Simulation summary

| Compound | Space group | System | Method | Remark | Result | experiment |
|---|---|---|---|---|---|---|
| Ga2NAs | - | slab cut parallel to the (11-20) plane, slab thickness of about 7 Å, indexed in the ordered cell, As atoms nearest the surface replaced with P | LDA | - | ionization potential 5.31 eV | - |
| rock-salt HoN (001) | - | 4.8 Å thick | GGA-PBEsol | - | specific surface energy 1.08 J/m2 | - |
| anti-CdCl2-type Cs2O | R-3m | (11-20) surface, 10.3 Å film | GGA-PBE | doubtful: it includes the strain energy of another functional's geometry | specific surface energy 0.16 J/m2 | - |
| MnSb2F12 | P-1 | sheet, 2 layers | rVV10 | - | largest local magnetic moment (spin contribution) 4.144 Bohr magnetons | - |
| Sc2YAlO6 | Cm | neutral antisite aluminum on the scandium sublattice (site 2 of 2), supercell size: 30 atoms, reference: pure elements | LDA | doubtful: it includes the strain energy of another functional's geometry | formation enthalpy 1.79 eV | - |
| HfZrSi2SeS | Imm2 | - | GGA-PBEsol | - | calculated bandgap 0.00 eV | - |
| Lu (0001) | P6_3/mmc | 13.7 Å thick | GGA-PBE | - | mean nearest-neighbor separation 3.381 Å; slab thickness d between the centres of the outermost atoms 10.89 Å; min. internuclear distance 3.371 Å | - |
| Co2AgCu4 (100) | C2/m | 10.5 Å thick | r²SCAN | - | magnetization M 0.53 Bohr magnetons per atom | - |
| InB2N3 | R-3c | two-dimensional crystal, 2-layer | rev-vdW-DF2 | - | mean nearest-neighbor separation 1.568 Å; thickness excluding van der Waals radii 3.291 Å; average spacing between neighboring layers 3.162 Å | - |
| cementite-type Pd3P (010) | - | 3.7 Å thick | GGA-PBEsol | - | specific surface energy 1.60 J/m2 | - |
| CdHgAsI (11-20) | R3m | 8.9 Å thick | LDA | - | electron affinity χ 4.06 eV | - |
| C54-TiSi2 | - | - | GGA-PBE | - | unit-cell parameter a 4.802 Å; lattice parameter b 8.253 Å; unit cell dimension c 8.572 Å; density 4.068 g/cm^3; mean nearest-neighbor separation 2.543 Å; min. internuclear distance 2.535 Å | a = 4.8, b = 8.27, c = 8.55 Å (quoted from Rosenkranz and Frommeyer, on the paper's own axes), density = 4.15 g/cm³ (orthorhombic, theoretical density) |
| BiPd (10-10) | P6_3/mmc | 11.2 Å thick | PET-OMAD-S (machine-learned potential) | - | specific surface energy 0.67 J/m2 | - |
| WMo2SnTe8 | Pm | P substituting for Te (site 8 of 8), 1 in 16 | PBE+D3(BJ) | - | density of states within about 0.4 eV of the Fermi energy 0.471 states/eV per atom | - |
| TaW3S8 | Pmm2 | Nb substituting for W (site 3 of 3), 1 in 6 | r²SCAN+D3(BJ) | - | unit-cell parameter a 3.235 Å; lattice parameter b 12.20 Å; unit cell dimension c 5.608 Å; mean dopant–neighbour distance over the 6 closest atoms 2.448 Å; per-atom volume change ΔV/V0 1.159 % | - |
| CoCu2 | - | slab cut parallel to the (001) plane, approximately 11 Å thick | BLYP | - | magnetization M 0.50 Bohr magnetons per atom | - |
| Y2PtNiBi2 | R3m | cobalt substituting for nickel, on 1 of 4 sublattice sites | GGA-PBE | - | ΔE_sub 0.77 eV | - |
| ZrGeO4 (100) | I-4m2 | 5.7 Å thick | GGA-PBEsol | - | ionization potential 6.40 eV | - |
| Zr2CSn MAX phase | P6_3/mmc | neutral tin-site vacancy, 32 atoms/cell | r²SCAN | - | density of states within about 0.4 eV of the Fermi energy 0.434 states/eV per atom | - |
| Co3PdSi4 | R3 | - | LDA | - | density of states within about 0.4 eV of the Fermi energy 0.363 states/eV per atom | - |
| MgGeBr6 | R3 | two-dimensional crystal, 1 monolayer | PBEsol+D3(BJ) | doubtful | directionally averaged hole effective mass (harmonic mean) 2.571 m0 | - |
| W3MoSe8 | Pmm2 | P substituting for Se (site 3 of 4), 1 in 16 | PBE+D3(BJ) | - | ΔE_sub 1.14 eV | - |
| WMoSe4 | Pmma | two-dimensional crystal, 1 monolayer | r²SCAN+rVV10 | - | electron affinity χ 3.77 eV | - |
| HfZrTiN3 (010) | Imm2 | 6.7 Å thick | GGA-PBEsol | - | work function Φ 2.48 eV | - |
| ZrC | - | (001) film, about 9 Å thick, with Nb for the outermost Zr | GGA-PBE | - | density of states within about 0.2 eV of the Fermi energy 0.210 states/eV per atom | - |
| Cs2GeF6 (110) | Fm-3m | 6.5 Å thick | GGA-PBE | - | mean nearest-neighbor separation 2.114 Å; slab thickness d between the centres of the outermost atoms 5.419 Å; min. internuclear distance 1.824 Å | - |
| LiSbSe2 | Cm | (010) surface, 11.4 Å film | HSE06@PBE | - | calculated direct band gap 1.125 eV | - |
| Cd2HgS2Se | P3m1 | - | GGA-PBE | - | formation energy from the elements -0.45 eV atom⁻¹ | - |
| α-NaFeO2-type KBiS2 (11-20) | - | 6.1 Å thick | LDA | doubtful: it includes the strain energy of another functional's geometry | specific surface energy 0.67 J/m2 | - |
| Cd5S2Se2Te | I-4m2 | - | Stillinger-Weber (force field) | - | B0 53 GPa | - |
| AuCu3-type LaPb3 | - | - | r²SCAN | - | density of states within about 0.4 eV of the Fermi energy 0.548 states/eV per atom; Voigt–Reuss–Hill shear modulus 23.29 GPa; Young's modulus (Voigt–Reuss–Hill average) 60.84 GPa; elastic stiffness c11 74.36 GPa; elastic stiffness c12 41.43 GPa; elastic stiffness c44 29.37 GPa | - |
| AlTaO4 (001) | P2/c | 7.4 Å thick | GGA-PBE | - | electron affinity χ 3.64 eV | - |